Computed values

SrCo$_{3}$ (R-3m, rhombohedral) (using the SrCu$_{3}$ cell parameters) was studied in PBEsol+DMFT, where its largest long-lived d-shell local moment in the paramagnetic state equals 1.068 μ_B, its largest unscreened (instantaneous) d-shell local moment equals 1.668 μ_B and its QP mass enhancement equals 3.263. Within r2SCAN, Pb$_{2}$CdSTe$_{2}$ (I4/mmm, tetragonal) is found to have an enthalpy of formation of -0.48 eV per atom. In4NPAs2 (P3m1) (at 4 GPa) was studied in HSE06, where its DOS within ~0.2 eV of E$_{F}$ equals 0.046 states/eV per atom. Within MS-B86bl, ordered Cd$_{0.5}$Zn$_{0.5}$Te (Pna2$_{1}$, orthorhombic) (remark: doubtful: it includes the strain energy of another functional's geometry) is found to have an enthalpy of formation of -0.43 eV per atom. CuGaSi$_{2}$O$_{6}$ (R3, rhombohedral) ((0001) plane strained biaxially by +1%) was studied in SevenNet-l3i5 (machine-learned potential), where its volume per atom equals 9.2 A^3/atom. CdAsP (C2, monoclinic) (under an applied pressure of 1 GPa) was studied in r2SCAN, where its volume per atom equals 21.1 A^3/atom. Within N12, ordered K$_{0.25}$Rb$_{0.75}$LiTe (I4mm, tetragonal) ((001)-plane biaxial strain: -1.5%, cell clamped out of plane) (remark: doubtful) is found to have a hole conductivity effective mass (directional harmonic mean) of 0.784 m0. Within r2SCAN, CoNi2Sn3 (P-3m1) is found to have a bulk modulus of 131 GPa. ZrCoPtAl (F-43m, cubic) (using the TiCoPtAl cell parameters) was studied in r2SCAN, where its reflectivity at 589 nm equals 46.49 %, its refractive index n (λ = 589 nm) equals 4.558, its imaginary part of the refractive index at 589 nm equals 1.784, its refractive index n (λ = 193 nm) equals 2.032 and its imaginary part of the refractive index at 193 nm equals 2.075. Within PBEsol, M'-LuTaO$_{4}$ (P2/c, monoclinic) ((010) plane strained biaxially by -0.75%) is found to have a volume per atom of 11.7 A^3/atom. Measurements on unstrained LuTaO4 (P2/c) find a volume of 11.92 Å³/atom (diffraction). RbCo$_{3}$O$_{6}$ (C2/m, monoclinic) ((010)-plane biaxial strain: +2%, cell clamped out of plane) was studied in HSE06, where its net spin moment equals 0.20 μB per atom. Within r2SCAN, Fe$_{5}$Ga$_{2}$Ge (I4/mmm, tetragonal) is found to have a DOS within ~0.2 eV of E$_{F}$ of 0.793 states/eV per atom, a spin polarization near the Fermi level of -49.05 % and a maximum local spin moment of 2.661 μ_B. Within PET-OMat-S (machine-learned potential), Pd6SbTe2 (I4mm) is found to have a lowest q = 0 optical phonon frequency ν$_{opt}$ (minus sign if imaginary) of 44.90 1/cm. Ta$_{3}$Pd (Cmcm, orthorhombic) was studied in PET-OMat-S (machine-learned potential), where its bulk modulus equals 191 GPa. Within TASK, ordered In$_{0.375}$Ga$_{0.5}$Al$_{0.125}$Sb (Pm, monoclinic) is found to have a median optical excitation energy of 3.861 eV. RuNi3Pt2 (P3m1) was studied in PBEsol, where its volume per atom equals 12.7 A^3/atom. Within PET-OMAD-S (machine-learned potential), Cu$_{2}$Au$_{3}$Sn (Cmmm, orthorhombic) is found to have a volume per atom of 16.1 A^3/atom. NiTa$_{2}$Cl$_{12}$ (P-1, triclinic) was studied in MS-PBEl (remark: doubtful: it includes the strain energy of another functional's geometry), where its enthalpy of formation equals -1.08 eV per atom. InRhF$_{6}$ (R-3, rhombohedral) was studied in LDA, where its C33 equals 105.9 GPa, its C44 equals 48.67 GPa, its Hill-averaged Poisson ratio equals 0.321, its polycrystalline longitudinal elastic wave velocity v$_{l}$ equals 4.336 km/s, its transverse wave speed c$_{T}$ in a polycrystalline solid equals 2.225 km/s and its Debye temperature from elastic constants equals 324.6 K. Ta$_{2}$Nb$_{5}$ (I4/mmm, tetragonal) ((001) plane strained biaxially by -2%) was studied in PET-MAD-S 1.6 (machine-learned potential), where its strain energy per atom equals 4.999 meV per atom and its average in-plane stress (tensile positive) equals -2.374 GPa. Within PBEsol, SrCu$_{2}$O$_{2}$ (I4$_{1}$/amd, tetragonal) ((110) plane strained biaxially by +0.5%) (remark: doubtful) is found to have an average in-plane stress (tensile positive) of 0.815 GPa. ZrMnPt$_{2}$ (I-4m2, tetragonal) (spin spiral, turn angle 120°) was studied in LDA, where its DOS within ~0.4 eV of E$_{F}$ equals 0.674 states/eV per atom, its maximum local spin moment equals 3.111 μ_B and its E − E(FM start) equals 77.36 meV per Mn atom. Within rev-vdW-DF2, MoTe2 (P21/m) (at 2 GPa) is found to have a DOS within ~0.4 eV of E$_{F}$ of 0.387 states/eV per atom. W5Ta (P4/mmm) was studied in PET-MAD-S 1.6 (machine-learned potential), where its enthalpy of formation equals -0.04 eV per atom. La$_{4}$PdIrSn$_{8}$ (Cm, monoclinic) was studied in PET-OMat-S (machine-learned potential) (remark: without LO-TO splitting), where its top zone-centre optical mode equals 211 1/cm. EuOsGa$_{3}$ (Pm-3m, cubic) was studied in PBE+U, where its volume per atom equals 18.9 A^3/atom. Zn2Cd3S3Se2 (Imm2) was studied in TM (remark: doubtful: it includes the strain energy of another functional's geometry), where its enthalpy of formation equals -0.60 eV per atom. Within r2SCAN, MnNi6Zn (P-6m2) is found to have a volume per atom of 11.2 A^3/atom. Within revTPSS, Hf$_{2}$VIn (P4/mmm, tetragonal) is found to have a volume per atom of 19.2 A^3/atom. AlB$_{4}$N$_{5}$ (I-4, tetragonal) was studied in TPSS, where its hole conductivity effective mass (directional harmonic mean) equals 0.589 m0. Si2H2Cl4 (P21/c) was studied in r²SCAN+D3(BJ) (remark: without LO-TO splitting), where its top zone-centre optical mode equals 2280 1/cm. Within PET-MAD-S 1.6 (machine-learned potential), Hf2SC MAX phase (P63/mmc) is found to have an enthalpy of formation of -1.53 eV per atom.